First-principles data

With DFT (PBEsol), we obtain for Pb4SSe2Te (R3m) (at 4 GPa) (remark: doubtful: the gap is so narrow that the bands may be crossed or inverted) a computed E_gap of 0.1 eV.
Calculations on Ag7Si (Fm-3m) with r2SCAN meta-GGA yield a lowest zone-centre optic mode frequency (negative when imaginary) of 16.38 cm-1.
With DFT (PBEsol), we obtain for Li2CdSnS3Se (Cm) a lowest zone-centre optic mode frequency (negative when imaginary) of 63.60 cm-1, a mean electronic dielectric constant ε_∞ of 5.601 and a long-wavelength index of refraction (isotropic average) of 2.367.
With MACE-MPA-0 (machine-learned potential), we obtain for Hf3ZrC2N2 (P4mm) an average volume per atom of 12 Å3/atom.
Calculations on strontium nitride fluoride (Sr2NF) (Fd-3m) with DFT (PBEsol) yield a bulk modulus B_0 of 62 GPa.
With DFT (PBEsol), we obtain for Y2Ni2Te (P-6m2) a computed E_gap of 0.0 eV.
With DFT (PBEsol), we obtain for Hf2NSe (R3m) an average volume per atom of 15 Å3/atom.
Calculations on L12-ordered CoPt3 with r²SCAN+SOC (remark: doubtful: the run may have ended in a false, metastable or unconverged electronic or spin state) yield a density of states N(E) averaged over approximately E_F ± 0.2 eV of 1.365 states/eV per atom, a maximum local spin moment of 2.239 Bohr magnetons and a max. abs. orbital moment on a single atom of 0.085 Bohr magnetons. Experiment gives it an ordered moment of 1.64 μB (for Co, polarized neutron diffraction).
With HSE06 hybrid DFT, we obtain for Cd5ZnS5Se (P3m1) a computed E_gap of 2.2 eV.
Calculations on Fr2CsH3 (I4/mmm) with PET-MAD-S 1.6 (machine-learned potential) (remark: without LO-TO splitting) yield a maximum zone-center phonon frequency (no LO-TO splitting) of 557 cm-1.
Calculations on VNi2Zn (P4/mmm) with DFT (PBEsol) yield an average volume per atom of 11 Å3/atom.
With rSCAN, we obtain for aluminum diboride (AlB2) (P6/mmm) an enthalpy of formation of -0.1 eV/atom. As measured, it has a formation enthalpy of -66.94 kJ/mol (298 K).
Calculations on V3Cr2W7 (Immm) (biaxially strained by +1.2% in the (100) plane) with HSE06 hybrid DFT yield an average volume per atom of 14 Å3/atom.
Calculations on Be2PN3 (Cmc21) (+1.5% [001] uniaxial strain) with HSE06 hybrid DFT yield a computed E_gap of 6.3 eV.
With optB88-vdW, we obtain for BaBiSe3 (Imma) a lowest zone-centre optic mode frequency (negative when imaginary) of -54.36 cm-1.
With HSE06 hybrid DFT, we obtain for CaZn4Si3 (P4/mmm) a density of states N(E) averaged over approximately E_F ± 0.2 eV of 0.135 states/eV per atom.
Calculations on La2C2P4ClF (Pm) with HISS+SOC yield a computed direct gap E_g,dir of 1.038 eV and a hole effective mass (harmonic mean over directions) of 0.304 m_0.
With HSE06 hybrid DFT, we obtain for ZrAu4 (I4/m) a lowest zone-centre optic mode frequency (negative when imaginary) of 76.79 cm-1.
Calculations on InSeS (P21/c) with r2SCAN meta-GGA (remark: without LO-TO splitting) yield a maximum zone-center phonon frequency (no LO-TO splitting) of 342 cm-1.
Calculations on RbLi2InBr5Cl (P1) (at 1 GPa) with DFT (PBEsol) yield a lowest zone-centre optic mode frequency (negative when imaginary) of 42.86 cm-1, a mean electronic dielectric constant ε_∞ of 3.174 and a long-wavelength index of refraction (isotropic average) of 1.782.
With SCAN, we obtain for TiWCAs (P-6m2) an average volume per atom of 13 Å3/atom.
With PET-OMAD-S (machine-learned potential), we obtain for Ta2WMo (P4/mmm) a lowest zone-centre optic mode frequency (negative when imaginary) of 102.6 cm-1.
Calculations on HfTiNS (P63mc) with DFT (PBEsol) yield a bulk resistivity at room temperature of 21 μΩ·cm.
With HISS, we obtain for La5YIn2N2 (I4/mmm) a density of states N(E) averaged over approximately E_F ± 0.2 eV of 0.373 states/eV per atom.
Calculations on SbRuO3 (R3c) with r2SCAN meta-GGA yield an elastic stiffness constant C33 of 45.83 GPa, an elastic stiffness constant C44 of 85.32 GPa, a highest zone-center phonon frequency of the computed cell of 563.5 cm-1, a Poisson's ratio (Voigt–Reuss–Hill average) of 0.281, an aggregate compressional wave velocity V_P of 4.282 km s⁻¹ and an isotropic aggregate V_S of 2.363 km s⁻¹.
With DFT (PBEsol), we obtain for KPS (P21/m) (remark: without LO-TO splitting) a maximum zone-center phonon frequency (no LO-TO splitting) of 548 cm-1.
With r2SCAN meta-GGA, we obtain for MgAgZn2 (Cmmm) a density of states N(E) averaged over approximately E_F ± 0.2 eV of 0.272 states/eV per atom, an average v_F of 11.08 10⁵ m/s, an unscreened plasma energy averaged over polarisation directions of 8.521 eV and a ρ_0λ averaged over transport directions of 8.743 10⁻¹⁶ Ω m².
With PET-OMat-S (machine-learned potential), we obtain for CaYCuSi (F-43m) (remark: without LO-TO splitting) a maximum zone-center phonon frequency (no LO-TO splitting) of 234 cm-1.
Calculations on insoluble anhydrite (calcium sulfate) with MN15 yield a computed E_gap of 9.8 eV.
With MACE-MPA-0 (machine-learned potential), we obtain for magnesium metasilicate (MgSiO3) (Ibam) an enthalpy of formation of -3.0 eV/atom. When MgSiO3 (enstatite, Pbca) is measured, the formation enthalpy is -1545 kJ/mol, or -3.2019 eV/atom (298 K).
With DFT (PBEsol), we obtain for InAl3NSb3 (R3m) (remark: doubtful: the cell is unstable against strain in DFT) an elastic stiffness constant C11 of 61.44 GPa, an elastic stiffness constant C12 of 88.89 GPa, an elastic stiffness constant C13 of 50.10 GPa, an elastic stiffness constant C33 of 74.78 GPa and an elastic stiffness constant C44 of 15.82 GPa.
With DFT-LDA, we obtain for TiPdZnIn (F-43m) an average volume per atom of 16 Å3/atom.